Simulation summary

Y3NbO7 (Cmcm) was studied in DFT-PBE, where its calculated density equals 5.363 g/cm3, its ⟨dNN⟩ equals 2.096 Å, its lattice parameter a equals 10.59 Å, its unit-cell parameter b equals 7.351 Å, its c lattice constant equals 7.504 Å and its mean radius of the first coordination shell around the yttrium site equals 2.354 Å. Within DFT-PBE, A7 antimony is found to have a calculated density of 6.375 g/cm3, a ⟨dNN⟩ of 2.951 Å, a lattice parameter a of 4.378 Å, a c lattice constant of 11.46 Å and a mean distance d_avg of the 3 nearest atoms from the Sb site of 2.951 Å. Experiment gives it a density of 6.68 g/cm³ (grey, 293 K) and a = 4.308, c = 11.274 Å. CoRu (R-3m) was studied in DFT-PBEsol, where its calculated density equals 11.18 g/cm3, its ⟨dNN⟩ equals 2.544 Å, its lattice parameter a equals 2.580 Å, its c lattice constant equals 12.38 Å and its mean distance d_avg of the 12 nearest atoms from the Ru site equals 2.562 Å. Rb2AgCrF6 (Fm-3m) (-3% strain applied along the [110] axis) was studied in DFT-PBE, where its calculated density equals 4.428 g/cm3, its ⟨dNN⟩ equals 2.202 Å, its distance from fluorine to the closest atom in its first coordination shell equals 1.938 Å, its longest F–X distance (X = first-shell neighbor) equals 1.942 Å and its mean lateral strain ε_lat equals 1.121 %. Ba2ZrHfO6 (P4/mmm) was studied in DFT-PBEsol, where its calculated density equals 7.337 g/cm3, its ⟨dNN⟩ equals 2.254 Å, its lattice parameter a equals 5.896 Å, its c lattice constant equals 4.169 Å and its mean distance d_avg of the 5 nearest atoms from the Hf site equals 2.079 Å. Within DFT (LDA), YGa2AlAs4 (Pm) is found to have a calculated density of 4.676 g/cm3, a ⟨dNN⟩ of 2.462 Å, a lattice parameter a of 6.674 Å, a unit-cell parameter b of 4.049 Å, a c lattice constant of 7.294 Å and a conventional unit cell angle β of 90.51 deg. SRO (Imma) was studied in DFT-PBE, where its calculated density equals 6.313 g/cm3, its ⟨dNN⟩ equals 2.103 Å, its lattice parameter a equals 5.572 Å, its unit-cell parameter b equals 7.885 Å, its c lattice constant equals 5.668 Å and its shortest interatomic distance involving Ru equals 2.007 Å. In experiments on SrRuO3 (orthorhombic, Pnma), the density is 6.484 g/cm³. Within DFT-PBEsol, silver is found to have a calculated density of 10.75 g/cm3, a ⟨dNN⟩ of 2.867 Å, a lattice parameter a of 4.054 Å and a mean distance d_avg of the 12 nearest atoms from the Ag site of 2.867 Å. In experiments on Ag (Fm-3m), the density is 10.5 g/cm³ (pure) and a = 4.085 Å. Ta2MoCN2 (P-6m2) was studied in DFT-PBEsol, where its calculated density equals 13.01 g/cm3, its ⟨dNN⟩ equals 2.189 Å, its lattice parameter a equals 2.930 Å, its c lattice constant equals 8.546 Å and its mean distance d_avg of the 6 nearest atoms from the Mo site equals 2.168 Å. Within DFT-PBE, titanium nitride (under biaxial strain of +1.5% in the (110) plane) is found to have a calculated density of 5.245 g/cm3, a ⟨dNN⟩ of 2.131 Å, a distance from nitrogen to the closest atom in its first coordination shell of 2.131 Å, a longest N–X distance (X = first-shell neighbor) of 2.156 Å and an εzz (z normal to the (110) plane) of -0.869 %. When unstrained TiN (Fm-3m) is measured, the density is 5.43 g/cm³ (theoretical density). tellurium (Pm-3m) (under biaxial strain of -2% in the (001) plane) was studied in DFT (LDA), where its calculated density equals 7.030 g/cm3, its ⟨dNN⟩ equals 3.077 Å, its distance from tellurium to the closest atom in its first coordination shell equals 3.077 Å, its longest Te–X distance (X = first-shell neighbor) equals 3.183 Å and its εzz (z normal to the (001) plane) equals 1.379 %. In experiments on unstrained Te (A8, P3121), the density is 6.23 g/cm³ (X-ray). CsCl-type LaMg was studied in DFT-r2SCAN, where its calculated density equals 4.320 g/cm3, its ⟨dNN⟩ equals 3.441 Å, its lattice parameter a equals 3.973 Å and its mean distance d_avg of the 8 nearest atoms from the Mg site equals 3.441 Å. In the lab, it shows a = 3.965 Å (CsCl type, 298 K). Within DFT (LDA), potassium tetrafluorogallate (I-4m2) is found to have a calculated density of 3.571 g/cm3, a ⟨dNN⟩ of 1.919 Å, a lattice parameter a of 7.195 Å, a c lattice constant of 3.321 Å and a mean distance d_avg of the 8 nearest atoms from the K site of 2.635 Å. Within PBE+D3(BJ), ordered GaTe0.5Se0.5 (P3m1) is found to have a calculated density of 5.268 g/cm3, a ⟨dNN⟩ of 2.517 Å, a lattice parameter a of 3.934 Å and a c lattice constant of 32.55 Å. 6H-silicon carbide was studied in rVV10, where its calculated density equals 3.140 g/cm3, its ⟨dNN⟩ equals 1.901 Å, its lattice parameter a equals 3.105 Å, its c lattice constant equals 15.24 Å and its shortest interatomic distance involving Si equals 1.900 Å. As measured, SiC (P63mc) has a density of 3.21 g/cm³ (6H, calculated from cell, X-ray) and a = 3.081, c = 15.079 Å (6H, 300 K). PbSiCSn (P3m1) was studied in DFT-PBE, where its calculated density equals 6.598 g/cm3, its ⟨dNN⟩ equals 2.300 Å, its lattice parameter a equals 3.963 Å, its c lattice constant equals 13.54 Å and its mean radius of the first coordination shell around the lead site equals 2.623 Å.